## W₅MoN₆ (P3m1), -1% biaxial strain parallel to (0001)
GGA-PBEsol results
volume: 11.4 Å³ per atom

## ordered In₁.₂₅Al₀.₇₅NSb (R3m)
PET-OMAD-S (machine-learned potential) results
remark: without LO-TO splitting
top optical phonon: 740 cm⁻¹

## CsVSb (P4/nmm)
r²SCAN+rVV10 results
theoretical band gap: 0.00 eV

## BaVO3 (Cmmm)
GGA-PBEsol results
density of states within about 0.4 eV of the Fermi level: 0.371 states/eV per atom
shear modulus (Hill average): 121.1 GPa
Young's modulus (Hill average): 300.4 GPa
Poisson's ratio (Hill average): 0.240
longitudinal speed of sound in a polycrystal: 7.304 km/s
transverse speed of sound in a polycrystal: 4.272 km/s

## C4H7I2NTe2 (Cc), +3.6% uniaxial strain along [001]
HSE results
mean transverse strain: -0.257 %

## Rb₂LaYTe₄ (P2/m)
HSE results
theoretical smallest direct gap: 2.158 eV
hole mass (harmonic mean over directions): 0.407 m_e

## CdMg7S6Se2 (P3m1), +3% biaxial strain in the (0001) plane
GGA-PBEsol results
hole mass (harmonic mean over directions): 0.708 m_e
energy relative to the unstrained cell: 12.02 meV/atom
mean in-plane stress, positive in tension: 2.699 GPa

## ordered VNbS₂.₅Se₁.₅ (Pm)
rev-vdW-DF2 results
net moment: 0.14 μB per atom

## Ga₂Hf₂O₇ (C2/m)
v2-sregTM results
hole mass (harmonic mean over directions): 1.764 m_e

## WPt5 (Amm2)
PET-OMat-S (machine-learned potential) results
lowest optical phonon at the zone centre (negative if imaginary): 51.64 cm⁻¹

## A-type Y₂O₃ (P3̄m1)
GGA-PBEsol results
volume: 13.2 Å³ per atom
expt.: Y2O3 (Ia-3): volume = 14.87 Å³/atom (diffraction)

## InB₃N₃Sb (Cm)
LDA results
remark: doubtful: it includes the strain energy of another functional's geometry
energy of formation: -0.93 eV per atom

## KBaBi (F4̄3m)
r²SCAN results
Poisson's ratio (Hill average): 0.285
longitudinal speed of sound in a polycrystal: 2.670 km/s
transverse speed of sound in a polycrystal: 1.463 km/s
elastic Debye temperature: 132.8 K

## UCoGa₅ (P4/mmm), ε_[001] = +3%, uniaxial
WC results
theoretical band gap: 0.00 eV
expt.: unstrained UCoGa5 (P4/mmm): band gap = 0 eV (a metal, no gap)

## LuNi6Se8 (Fm-3m)
GGA-PBEsol results
energy of formation: -0.28 eV per atom

## FeCoPd₄Ni₁₀ (C2/m), ε_[010] = +1%, uniaxial
r²SCAN results
volume: 12.0 Å³ per atom

## VGe₂ (P6₂22)
GGA-PBEsol results
elastic constant C33: 371.5 GPa
elastic constant C44: 108.5 GPa
Poisson's ratio (Hill average): 0.197
longitudinal speed of sound in a polycrystal: 6.289 km/s
transverse speed of sound in a polycrystal: 3.863 km/s
elastic Debye temperature: 524.0 K

## Y2S3 (Fddd), on the lattice of Sc2S3
mBEEF results
median energy of the optical transitions: 6.398 eV

## Ca3GeO5 (P-43m), -1.5% biaxial strain in the (001) plane, other dimensions held
HSEsol results
theoretical band gap: 4.02 eV

## rock-salt GeC (Fm-3m)
GGA-PBEsol results
energy of formation: 1.15 eV per atom

## Ag3BiSe4 (I-42m)
r²SCAN results
lattice constant a: 6.105 Å
lattice constant c: 12.14 Å
density: 6.230 g/cm³
mean distance to the nearest neighbour: 2.625 Å

## FeCo₂Ga (Fm3̄m)
PBEsol+SOC results
density of states within about 0.2 eV of the Fermi level: 0.315 states/eV per atom
largest spin moment on one atom: 2.731 μB
largest orbital moment on one atom, in size: 0.052 μB

## PdNiCuSn (Pmmm)
HSE results
density of states within about 0.2 eV of the Fermi level: 0.312 states/eV per atom
mean Fermi velocity: 7.904 10⁵ m/s

## LaY₂O₄I (P4/mmm)
GGA-PBEsol results
remark: without LO-TO splitting
top optical phonon: 522 cm⁻¹